Calculations on Cr3S4-type tricobalt tetraselenide with rev-vdW-DF2 yield a cell volume per atom of 16 Å³/atom. Measurements on it find a volume of 16.40 Å³/atom (diffraction). Calculations on monoclinic CrBrCl₂ [C2/m, monoclinic] with r2SCAN+rVV10 (remark: the magnetic order is undecided) yield a net magnetic moment μ of 0.8 μ_B/atom. Calculations on hexagonal potassium antimonide with r2SCAN+rVV10 yield a shear modulus of 8 GPa and a Young's modulus of 20 GPa. Calculations on calcite-type strontium carbonate [R3̄c, rhombohedral] with hybrid DFT (HSE06) yield a calculated smallest direct gap of 6.69 eV. Calculations on tetragonal Cu₂CdBr₄ [I4̄2m, tetragonal] with r2SCAN+rVV10 yield a crystal density of 5.10 g/cm^3, a formation energy with respect to competing phases of 62 meV atom⁻¹ and a cohesive energy (E_coh) of 2.81 eV/atom. With r2SCAN+rVV10, we obtain for orthorhombic YGaTe₃ [Cmc2₁, orthorhombic] a cell volume per atom of 34 Å³/atom. With r2SCAN+rVV10, we obtain for monoclinic Zr₂Se₃ [C2/m, monoclinic] a crystal density of 6.09 g/cm^3, a formation energy with respect to competing phases of 11 meV atom⁻¹, a cohesive energy (E_coh) of 5.60 eV/atom and a density of states at the Fermi energy of 0.49 per eV per atom. With the RPA on formation and cohesion (on r2SCAN's orbitals), we obtain for CuAu-type NiPt a cohesive energy E_coh from ACFDT-RPA of 5.02 eV/atom and a random-phase-approximation (RPA) formation energy of -0.104 eV/atom. In experiments on Pt0.5Ni0.5 (alloy, Fm-3m), the formation enthalpy is -9.264 kJ/mol (298 K, solid solution, from solid Pt and Ni). Calculations on monoclinic ferric titanate [C2/c, monoclinic] with r2SCAN+U yield a formation energy from the elements of -2.3 eV/atom. Experimentally, Fe2TiO5 (pseudobrookite, Cmcm) has a formation enthalpy of -1753.5 kJ/mol (298 K). With DFT (r2SCAN), we obtain for cubic Ba₂Ru₂O₇ [Fd3̄m, cubic] a net magnetic moment μ of 0.0 μ_B/atom. Calculations on orthorhombic V₃BO₆ [Pnma, orthorhombic] with r2SCAN+U yield a maximum local moment m_max of 1.51 μ_B, a magnetization of 0.72 T and a lowest energy among non-FM spin configurations, referenced to FM of 2 meV per magnetic atom. Calculations on rhombohedral CoNiSi₄ [R3̄m, rhombohedral] with DFT (r2SCAN) yield a shear modulus of 88 GPa and a Young's modulus of 228 GPa. Calculations on trigonal W₂TeS₃ [P3m1, trigonal] with r2SCAN+rVV10 yield a net magnetic moment μ of 0.0 μ_B/atom. With r2SCAN+rVV10, we obtain for hexagonal BaIn₂P₂ [P6₃/mmc, hexagonal] a K0 of 55 GPa. Calculations on triclinic Li₂(NH₃)₈Te₂ [P1̄, triclinic] with hybrid DFT (HSE06) yield a calculated smallest direct gap of 2.48 eV and a calculated E_gap with SO coupling of 2.20 eV. With DFT (r2SCAN), we obtain for tetragonal FeRh₃Al₄ [P4/mmm, tetragonal] a shear modulus of 111 GPa and a Young's modulus of 279 GPa. With DFT (r2SCAN), we obtain for hexagonal ZrCrAs [P6̄2m, hexagonal] a K0 of 118 GPa. With DFT (r2SCAN), we obtain for the (100) surface of C15 LaRh2 [Fd-3m] a γ_surf of 1.6 J m-2. With r2SCAN+rVV10, we obtain for KCu2NbS4 [Ama2] a K0 of 29 GPa. With r2SCAN+U, we obtain for triclinic Cu₁₁V₆O₂₆ [P1̄, triclinic] a formation energy from the elements of -1.6 eV/atom. With DFT (r2SCAN), we obtain for olivine-type Mg₂SiS₄ [Pnma, orthorhombic] a K0 of 60 GPa. With anisotropic Eliashberg theory in r2SCAN, we obtain for orthorhombic TiAsTe [Immm, orthorhombic] an anisotropic Eliashberg Tc (r2SCAN) of 0.0 K. With rev-vdW-DF2, we obtain for orthorhombic CFC-13 [Cmc2₁, orthorhombic] a crystal density of 2.10 g/cm^3 and a formation energy with respect to competing phases of 17 meV atom⁻¹. With DFT (r2SCAN), we obtain for a (1 0 2) slab of tetragonal Ba₂TeF₂ [I4/mmm, tetragonal] a γ_surf of 0.5 J m-2.